According to LDA, a neutral B interstitial in Ga2AlB3As6 (Cm) (48-atom cell) (remark: doubtful) has a total magnetization of the cell of 0.458 Bohr magnetons and a max. atomic spin moment m<sub>s</sub> of 0.045 Bohr magnetons. At the PBEsol level, K at the Rb position in hexagonal RbCdCO<sub>3</sub>F (No. 188) (1 in 6) shows a computed widest gap in the density of states around E<sub>F</sub> of 3.144 eV and a computed electronic gap between occupied and empty levels of 3.144 eV. When undoped RbCdCO3F (P-6c2) is measured, the band gap is 5.35 eV (optical absorption edge). According to SOGGA, monoclinic Zr<sub>8</sub>N<sub>2</sub>O<sub>3</sub> (No. 12) has a density of electronic states g(E) within roughly 0.4 eV on either side of the Fermi level of 0.463 states/eV per atom. According to PBEsol, cubic Sc<sub>4</sub>Ru<sub>7</sub>Ge<sub>6</sub> (No. 229) has a density of electronic states g(E) within roughly 0.4 eV on either side of the Fermi level of 0.742 states/eV per atom. According to PBEsol, a neutral Se-site vacancy in monoclinic ordered GeSe<sub>0.25</sub>Te<sub>0.75</sub> (No. 8) (32-atom cell, from the pure elements) (remark: doubtful) has a defect formation enthalpy ΔH<sub>f</sub> of 2.35 eV. At the HSE06 level, the (100) surface of HfPtPd2 (I4/mmm) (4.0 Å film) shows a computed band gap of 0.00 eV. According to HSE06, the (11-20) surface plane of rhombohedral NiAgF<sub>2</sub> (No. 166) (4.4 Å film) (remark: doubtful: it includes the strain energy of another functional's geometry) has a surface energy γ of 0.73 J/m². According to rVV10, Ta at the Ti position in trigonal TiSnSe<sub>4</sub> (No. 164) (1 in 6) has a density of electronic states g(E) within roughly 0.4 eV on either side of the Fermi level of 0.373 states/eV per atom. At the PBEsol level, the (010) surface plane of orthorhombic-II hafnium oxide (4.9 Å film) shows a VBM depth below vacuum of 7.51 eV. At the r2SCAN level, tetragonal B<sub>3</sub>As<sub>2</sub>Sb (No. 119) shows a lattice parameter along the a axis of 3.494 angstrom and a lattice constant c of 14.88 angstrom. According to SCAN, monoclinic Bi<sub>4</sub>SnSiO<sub>10</sub> (No. 8) has a harmonic mean of the directional hole effective masses of 1.465 m0. At the PET-OMat-S (machine-learned potential) level, Zr5C4N (Immm) shows an enthalpy of formation of -1.13 eV/atom. According to PET-OMAD-S+D3(BJ) (machine-learned potential), InAl3Ga2Te3Se3 (Cm) has a V/N of 26.2 Å3/atom. According to BEEF-vdW, the (100) surface plane of monoclinic Ti<sub>6</sub>RhNi<sub>5</sub> (No. 12) (12.7 Å film) has a workfunction of 4.11 eV. At the vdW-DF-cx level, the (0001) surface plane of rhombohedral NiGeO<sub>3</sub> (No. 148) (4.5 Å film) (remark: doubtful: it includes the strain energy of another functional's geometry) shows a surface energy γ of 1.12 J/m². At the MACE-MPA-0 (machine-learned potential) level, orthorhombic Au<sub>3</sub>Sn<sub>2</sub> (No. 43) shows an enthalpy of formation of -0.11 eV/atom. At the optB88-vdW level, the (101) surface plane of tetragonal Nb<sub>5</sub>Cr<sub>4</sub>Fe (No. 123) (9.0 Å film) shows a workfunction of 3.53 eV. According to WC, the (110) surface plane of cubic RhCoAl<sub>2</sub> (No. 225) (8.2 Å film) (remark: doubtful: it includes the strain energy of another functional's geometry) has a surface energy γ of 2.17 J/m². According to PET-OMAD-S (machine-learned potential), trigonal Si<sub>3</sub>CGe<sub>2</sub> (No. 156) has a V/N of 17.2 Å3/atom. At the r2SCAN level, vanadium at the Ti position in tetragonal Mg<sub>2</sub>ZrTiO<sub>6</sub> (No. 99) (1 in 4) shows a total magnetization of the cell of 1 Bohr magnetons. According to HSE06, the (110) surface plane of tetragonal Sr<sub>2</sub>CaBN<sub>3</sub> (No. 123) (13.0 Å film) has an E<sub>vac</sub> − E<sub>CBM</sub> of 1.31 eV. According to LDA, Pb at the Nb position in A15 triniobium aluminide (No. 223) (1 in 24) has a density of electronic states g(E) within roughly 0.4 eV on either side of the Fermi level of 1.032 states/eV per atom. At the r2SCAN level, orthorhombic RuWO<sub>5</sub> (No. 51) shows a lattice parameter along the a axis of 3.852 angstrom, a unit cell dimension b of 3.726 angstrom, a lattice constant c of 12.63 angstrom, a ρ of 6.686 g/cc, an average distance from each atom to its closest neighbor of 1.857 angstrom and a minimum distance between any two atoms of 1.729 angstrom. At the PBEsol level, tetragonal La<sub>2</sub>MnPt<sub>4</sub>Si<sub>3</sub> (No. 115) (remark: not the ground state) shows a density of electronic states g(E) within roughly 0.4 eV on either side of the Fermi level of 0.657 states/eV per atom, a spin polarization ratio near the Fermi energy of -6.25 % and a max. atomic spin moment m<sub>s</sub> of 3.445 Bohr magnetons. At the HSEsol level, the (11-20) surface plane of rhombohedral YScAsTe (No. 160) (10.0 Å film) shows a computed band gap of 0.00 eV. At the rev-vdW-DF2 level, Cl at the Te position in hexagonal Sc<sub>3</sub>Sb<sub>2</sub>Te (No. 194) (1 in 6) shows a density of electronic states g(E) within roughly 0.4 eV on either side of the Fermi level of 0.477 states/eV per atom. At the MACE-MPA-0 (machine-learned potential) level, YScCS (R3m) shows a bulk modulus B<sub>0</sub> of 114 GPa. At the r2SCAN level, a neutral Au antisite on the Ge site (next to 4 Au and 4 Zr) in monoclinic ZrAuGe<sub>2</sub> (No. 12) (32-atom cell) shows an average outward relaxation of the first-neighbor shell around the defect of 0.023 angstrom and a maximum host-atom displacement of 0.153 angstrom. At the r2SCAN level, a neutral Sn vacancy (4-fold site) in Au4In3Sn2Sb (P3m1) (30-atom cell) shows an average outward relaxation of the first-neighbor shell around the defect of 0.067 angstrom and a maximum host-atom displacement of 0.219 angstrom. At the BEEF-vdW level, monoclinic Ag<sub>2</sub>Ga<sub>2</sub>SSe<sub>3</sub> (No. 5) shows a m<sub>e</sub>* of 0.10 m0. According to HISS, a (100) thin film of Co<sub>3</sub>PtPd<sub>2</sub> (about 11 Å thick (on the ordered crystal's own axes), with Ir for the outermost Pd) has a density of electronic states g(E) within roughly 0.2 eV on either side of the Fermi level of 0.232 states/eV per atom, a spin polarization ratio near the Fermi energy of 8.81 % and a max. atomic spin moment m<sub>s</sub> of 2.478 Bohr magnetons. At the HSE06 level, La2Ru3CoGa4 (P-4m2) shows a density of electronic states g(E) within roughly 0.4 eV on either side of the Fermi level of 0.416 states/eV per atom.